TaSe2 (tantalum diselenide) in P63/mmc, hexagonal by LDA+SOC → computed bandgap 0.00 eV [experiment: band gap 0 eV (2H, a metal, no gap)]
K2NiF4-type Sr2ZrO4, -3% biaxial strain in the (001) plane by HSE06@PBE → computed bandgap 5.46 eV
NbWS2Se2 in P-6m2, hexagonal, +2% biaxial strain in the (0001) plane by optB88-vdW → computed bandgap 0.00 eV
Al3InN4 in Pm-3m by GGA-PBE → computed bandgap 2.10 eV
HfPtSe4 in C2/m, monoclinic by LDA (VWN) → computed bandgap 0.00 eV
MnZnTiO4 in Imma, orthorhombic by PW91 → computed bandgap 0.00 eV
YbZnS2 in R-3m, rhombohedral by GGA-PBE (remark: doubtful; 4f levels left out) → computed bandgap 2.17 eV
Al4PAs3 in R3m, -3% biaxial strain in the (0001) plane by LDA → computed bandgap 1.05 eV
GeSi3 in P3m1, +2.4% biaxial strain in the (0001) plane by GFN1-xTB (tight binding) → computed bandgap 0.31 eV
InAlP2 in P-4m2, tetragonal, -1% uniaxial strain along [001] by PBE0@PBE → computed bandgap 2.95 eV [experiment: In0.5Al0.5P (zincblende random alloy, F-43m): smallest direct gap 2.6 eV (film, low-temperature optical absorption)]
GeSi4 in R3m, rhombohedral, +2% uniaxial strain along [0001] by PW91 → computed bandgap 0.50 eV [experiment: Si0.8Ge0.2 (alloy, amorphous): optical gap 1.62 eV (film, hydrogenated (a-Si1-xGex:H), glow discharge)]
NaHTeO4 in P21/c, monoclinic by PBE0@PBE → computed bandgap 5.02 eV
Ga5AlN6 in P3m1, trigonal by PBE0@PBE → computed bandgap 4.14 eV
Li5AgO2S in P4/mmm, tetragonal, -0.75% uniaxial strain along [100] by optB88-vdW → computed bandgap 2.42 eV
AgGaSeTe in Cc, monoclinic, +2.4% biaxial strain in the (001) plane, other dimensions held by HSE06@PBE → computed bandgap 0.97 eV
HfNi2Si2 in I4/mmm, tetragonal, -0.8% biaxial strain in the (001) plane by GGA-PBEsol → computed bandgap 0.00 eV
Cs2LiInBr6 in Fm-3m, cubic, at 1.5 GPa by GGA-PBE → computed bandgap 1.42 eV
Na2CuBr3 in P-3m1 by PBE+D3(BJ) → computed bandgap 1.76 eV
Cr2WMoN4 in P3m1, trigonal, +0.8% biaxial strain in the (0001) plane by LDA → computed bandgap 0.00 eV
Pb4SSeTe2 in P2/m, monoclinic by HSE → computed bandgap 1.03 eV
TaSbO5 in I4mm, tetragonal by r²SCAN → computed bandgap 2.36 eV
PtAsF, sheet by LDA → computed bandgap 1.89 eV
MnV2RuO6 in R3, rhombohedral by HSE (remark: doubtful) → computed bandgap 0.00 eV
BaSrSb in Imm2, orthorhombic, on the lattice of BaSrBi by GGA-PBE → computed bandgap 0.00 eV